How well do first-principles methods describe Rb2NaAl3F12 (P21/m)?

Volume
- calculated, r2SCAN: 13.49 Å³/atom
- lab: 13.57 Å³/atom (diffraction)